## Fe3Co [Immm, #71], +4.5% biaxial strain in the (010) plane, other dimensions held
PBEsol results
net magnetization: 2.41 μ_B/atom
experiment: unstrained Fe0.75Co0.25 (alloy, Im-3m): saturation moment per atom 2.45 μB (magnetization)

## FePtPd3Mn3 [Pmm2]
PBEsol results
remark: not the ground state
net magnetization: 1.90 μ_B/atom